DFT (LDA) run on hexagonal CoPtNi (space group P6̄m2) finished: net magnetic moment μ = 1.0 μ_B/atom
OFR2 run on cubic K₂FeRuO₆ (space group Fm3̄m), m/n superlattice, m = 1, n = 1 finished: density of states within about 0.4 eV of the Fermi energy = 0.443 states/eV per atom, spin polarization ratio near the Fermi energy = -6.86 %, largest local spin magnetic moment μ_spin = 3.649 μB
DFT (r2SCAN) run on monoclinic MnRuAs₄ (space group P2/m) finished: lattice parameter a = 5.360 Å, cell length b = 3.084 Å, lattice constant c = 6.195 Å, crystal density = 7.389 g cm⁻³, mean NN distance = 2.456 Å, angle β between the conventional lattice vectors a and c = 90.48 °
r2SCAN+rVV10 run on monoclinic Sn₄SSe₃ (space group Pm) finished: hole effective mass (harmonic mean over directions) = 0.343 m0
GLLB-SC run on rhombohedral CdZn₅Se₃S₃ (space group R3), m/n superlattice, m = 2, n = 2 finished: CBM effective mass = 0.15 m0
DFT (r2SCAN) run on BaSrMgZnSi2 (space group Pm), 2 + 2 superlattice finished: mean Mg–neighbor distance (4 nearest neighbors) = 2.753 Å, mean Zn–neighbor distance (4 nearest neighbors) = 2.682 Å
PET-MAD-S 1.6 (machine-learned potential) run on orthorhombic TaNb₂SiGe (space group Cmmm), m/n superlattice, m = 2, n = 2 finished: mean atomic volume = 16 Å3/atom
DFT (PBEsol) run on MgAsP (space group I212121), 1 + 1 superlattice finished: CBM effective mass = 0.17 m0
r2SCAN+rVV10 run on rhombohedral TiSeHBr (space group R3m) (remark: doubtful: it includes the strain energy of another functional's geometry) finished: formation enthalpy = -1.1 eV atom⁻¹
r2SCAN+D3(BJ) run on alpha-AgGaO2 (space group R-3m) finished: mean atomic volume = 12 Å3/atom [experiment: AgGaO2 (Pna21): volume 13.59 Å³/atom (293 K, diffraction)]
DFT (PBEsol) run on trigonal Ti₃Mn₃O (space group P3̄1m), m/n superlattice, m = 2, n = 2 finished: formation enthalpy = -0.4 eV atom⁻¹
DFT (PBEsol) run on hexagonal LiTaO₂ (space group P6₃/mmc) finished: hole effective mass (harmonic mean over directions) = 0.649 m0, Hill shear modulus = 115.4 GPa, Young's modulus E in the Hill approximation = 283.2 GPa, C11 = 478.7 GPa, C12 = 119.3 GPa, C13 = 48.85 GPa
DFT (r2SCAN) run on tetragonal LiHg₂InSe₂S₂ (space group P4̄), m/n superlattice, m = 2, n = 2 finished: hole effective mass (harmonic mean over directions) = 0.343 m0
HSE03 run on Ba4Hg3Ga (space group Pmm2) finished: density of states within about 0.4 eV of the Fermi energy = 0.827 states/eV per atom
r2SCAN+SOC run on tetragonal Pt₂Al (space group I4/mmm) finished: formation enthalpy = -0.8 eV atom⁻¹ [experiment: Pt2Al (Pmma): formation enthalpy -264 kJ/mol (quoted from the de Boer 1988 and Pretorius 1991 compilations)]
DFT (PBEsol) run on tetragonal Zr₂Ta₂FeCo (space group P42₁2), m/n superlattice, m = 1, n = 1 finished: density of states within about 0.4 eV of the Fermi energy = 1.175 states/eV per atom
DFT (PBEsol) run on PbFCl-type NdSeF finished: net magnetic moment μ = 1.0 μ_B/atom
LMBJ run on trigonal Ca₂MgH₆ (space group P3̄m1) finished: hole effective mass (harmonic mean over directions) = 0.594 m0
DFT (r2SCAN) run on orthorhombic TaNbPd₂ (space group Pccm), m/n superlattice, m = 2, n = 2 finished: mean atomic volume = 16 Å3/atom
DFT (r2SCAN) run on trigonal PtAuAg₂ (space group P3̄m1), m/n superlattice, m = 3, n = 3 finished: mean atomic volume = 17 Å3/atom
DFT (r2SCAN) run on orthorhombic Sr₄CdInSi₂ (space group Pmm2), m/n superlattice, m = 1, n = 1 finished: crystal density = 4.115 g cm⁻³, mean NN distance = 3.064 Å, lattice parameter a = 4.488 Å, cell length b = 4.749 Å, lattice constant c = 12.00 Å, mean In–neighbor distance (2 nearest neighbors) = 2.767 Å
MACE-MPA-0 (machine-learned potential) run on tetragonal AgCuAuI₂Br₂ (space group P4̄), m/n superlattice, m = 2, n = 2 (remark: doubtful: it relaxed to a cell whose proportions differ from the given one's by over 8%) finished: mean atomic volume = 33 Å3/atom
DFT (PBEsol) run on monoclinic VFe₂Ni₂ (space group C2/m) (remark: not the ground state; doubtful) finished: net magnetic moment μ = 0.8 μ_B/atom
revPBE0 run on AgCuCdSnSe2S2 (space group P-4), 2 + 2 superlattice finished: computed energy gap = 1.5 eV